DFT results

With PET-OMAD-S (machine-learned potential), we obtain for bismuth arsenide (BiAs) (space group C2/m, No. 12) a volume of 27.3 Å³/atom. With PET-OMat-S (machine-learned potential), we obtain for the (11-20) surface of Ge4Si3C (space group P3m1) (3.7 Å film) a surface energy of 0.56 J/m2. Calculations on double perovskite NaBa2ReO6 with MACE-MPA-0 (machine-learned potential) yield a volume of 14.9 Å³/atom. In the lab, NaBa2ReO6 (Fm-3m) shows a volume of 14.18 Å³/atom (diffraction). With PET-OMat-S+D3(BJ) (machine-learned potential), we obtain for a Cl-for-Se substitution (Cl_Se) in HfSn2S5Se (space group P3m1, No. 156) (sublattice concentration 1/4) a substitution energy of -1.07 eV. Calculations on a two-dimensional structure of alpha-tin(II) oxide (1L) with r2SCAN+D3(BJ) (remark: doubtful: it includes the strain energy of another functional's geometry) yield a formation energy of -1.36 eV/atom. Calculations on a (100)-oriented BaNiS2 surface (space group P4/nmm, No. 129) (t_film = 4.3 Å) with PET-OMat-S (machine-learned potential) yield a surface energy of 0.50 J/m2. Calculations on K6CSe (space group C2/m) with DFT (r2SCAN) yield a density of states within about 0.4 eV of the Fermi level of 0.620 states/eV per atom. Calculations on the (100) facet of silicon(IV) oxide (SiO2) (space group I4_1/amd, No. 141) (t_film = 3.5 Å) with HSE06@PBE yield an ionization energy of 9.44 eV. Experimentally, SiO2 (amorphous) has an ionisation energy of 9.4 eV.